When yttrium monoaluminate (Imma, no. 74) (-1% biaxial strain parallel to (001)) is calculated with GLLB-SC, the CBM effective mass is 0.83 m0. We ran GGA-PBE on carbon dioxide (C2221, no. 20) (remark: without LO-TO splitting) and found that its maximum zone-center phonon frequency (no LO-TO splitting) is 1198 1/cm. Measurements on CO2 (alpha-CO2 (cubic), Pa-3) find a highest zone-centre phonon of 2344 cm⁻¹ (film, 65 K, infrared transmission spectroscopy). When GeSiO4 (P1, no. 1) (C2 ordering, 75% unlike pairs) is calculated with GGA-PBE, the ρ is 2.821 g/cm3. We ran r2SCAN meta-GGA on Zr2HfN3 (P-3m1, no. 164) (-1.2% [11-20] uniaxial strain) and found that its density of electronic states g(E) within roughly 0.4 eV on either side of the Fermi level is 0.312 states/eV per atom, its strain energy is 1.822 meV/atom and its uniaxial stress (+ tensile, − compressive) is -4.151 GPa.